First-principles data

monoclinic ordered Mg0.25Zn0.75O (space group Cm, #8) by HSE06@PBE -> theoretical direct band gap 3.128 eV; vs lab value: Mg0.25Zn0.75O (alloy, wurtzite, P63mc): band gap = 3.8 eV (film, 300 K, optical absorption)
orthorhombic As4S4TeSe (space group Imm2, #44), +1.5% uniaxial strain along [100] by r2SCAN+rVV10 -> theoretical direct band gap 1.833 eV
Sn4ZrHfS12, 2D sheet, +4% uniaxial strain along a shortest lattice vector, other dimensions held by PBE0@PBE -> theoretical direct band gap 2.840 eV
Ga3AlP4 (space group Cm), +2% biaxial strain in the (010) plane by HSE06@PBE -> theoretical direct band gap 2.388 eV